Na3InP2 (space group Ibam), -2% biaxial strain in the (001) plane / DFT (PBEsol) / calculated minimum direct band gap 0.842 eV; vs experimental value: unstrained Na3InP2 (P21/c): band gap 1.37 eV (powder, UV-Vis reflectance)
CaIrRuSn2 (space group I-4m2) / HISS+SOC / cell volume per atom 22 Å^3/atom
InGaAl2N4 (space group C2/m), at 5 GPa / DFT (PBEsol) / cell volume per atom 9 Å^3/atom
AgTi4 (space group I4/mmm) / WC / density of states N(E) averaged over approximately E_F ± 0.2 eV 1.320 states/eV per atom